DFT results

Ca2WTeO8 [I-4] | MACE-MPA-0 (machine-learned potential) | mean atomic volume: 13.7 Å3/atom
Ti3BaO6 [#123] | MACE-MPA-0 (machine-learned potential) | mean atomic volume: 12.3 Å3/atom
W2GeSi3 [#38], +1.6% (001) biaxial strain | PBEsol | mean atomic volume: 14.1 Å3/atom
BaCaZr2O6 [Imm2] | PBEsol | mean atomic volume: 13.8 Å3/atom
SnGeSb4Te8 [#166], [11-20] axis strained uniaxially by +0.8% | rVV10 | mean atomic volume: 33.4 Å3/atom
Al5ZnCu3Mn3 [#99], [100] axis strained uniaxially by -1.6% | PBEsol | mean atomic volume: 12.7 Å3/atom
CoAuCu [P3m1], at 2.5 GPa | PBEsol | mean atomic volume: 13.1 Å3/atom
Cu2Ni2Co [#160], +0.5% (0001) biaxial strain | SevenNet-l3i5 (machine-learned potential) | mean atomic volume: 11.4 Å3/atom
Si2CGe [#160], [0001] axis strained uniaxially by +1.5% | LDA | mean atomic volume: 14.5 Å3/atom
CuZr [Pm-3m], -1% biaxial strain in the (111) plane | PET-OMat-S (machine-learned potential) | mean atomic volume: 17.2 Å3/atom
AuPd [#166], +2.4% (0001) biaxial strain | PBE | mean atomic volume: 17.1 Å3/atom
Ga3PAs2 [P3m1], P3m1 order with 33% unlike pairs | PET-OMAD-S (machine-learned potential) | mean atomic volume: 21.8 Å3/atom
Co3PtTe4 [P2/m] | PBE | mean atomic volume: 18.9 Å3/atom
GaRu2EuAs [#107], -0.75% (001) biaxial strain | PBE | mean atomic volume: 18.7 Å3/atom
TiZr2HfS8 [#121] | PBEsol | mean atomic volume: 19.7 Å3/atom
TaScO4 [#7], under 12 GPa | vdW-DF-C09 | mean atomic volume: 10.0 Å3/atom
AlB3N2P2 [#156] | GFN1-xTB (tight binding) | mean atomic volume: 12.0 Å3/atom
CdZn3Se4 [P3m1] | PBE | mean atomic volume: 25.0 Å3/atom
Al2GaInS6 [#164] | LDA | mean atomic volume: 19.5 Å3/atom
AuPt [#166] | EAM (force field) | mean atomic volume: 16.0 Å3/atom
ScHS2 [#36] | PBE+D3(BJ) | mean atomic volume: 18.9 Å3/atom
Al2PAs [#156], under 1.5 GPa | GFN1-xTB (tight binding) | mean atomic volume: 21.0 Å3/atom
TiOCl [#59], +3% (001) biaxial strain | LDA | mean atomic volume: 15.6 Å3/atom [experimental value: unstrained TiOCl (Pmmn): volume = 17.14 Å³/atom (diffraction)]
Cd3Hg3Zn2Se8 [Cmm2] | PBE | mean atomic volume: 28.5 Å3/atom
TaLi7O6 [#146], [0001] axis strained uniaxially by -1.5% | LDA | mean atomic volume: 8.8 Å3/atom
CaZnZr2O6 [P4/mmm] | PBEsol | mean atomic volume: 13.6 Å3/atom
2H-WSe2, -2% (0001) biaxial strain | PET-OMAD-S+D3(BJ) (machine-learned potential) | mean atomic volume: 18.3 Å3/atom [experimental value: unstrained WSe2 (P63/mmc): volume = 20.26 Å³/atom (diffraction)]
SnPbGa12 [#123], under 6 GPa | PBE | mean atomic volume: 27.7 Å3/atom
wurtzite GaP, [0001] axis strained uniaxially by -1.6% | GFN1-xTB (tight binding) | mean atomic volume: 22.3 Å3/atom [experimental value: unstrained GaP (F-43m): volume = 20.24 Å³/atom (diffraction)]
MoWS2Se2 [#156] | rev-vdW-DF2 | mean atomic volume: 19.2 Å3/atom
Ta2ZrC3 [P-3m1] | PET-MAD-S 1.6 (machine-learned potential) | mean atomic volume: 11.7 Å3/atom
AlCoTa [#65] | EAM (force field) (remark: doubtful: it relaxed to a cell whose proportions differ from the given one's by over 8%) | mean atomic volume: 14.8 Å3/atom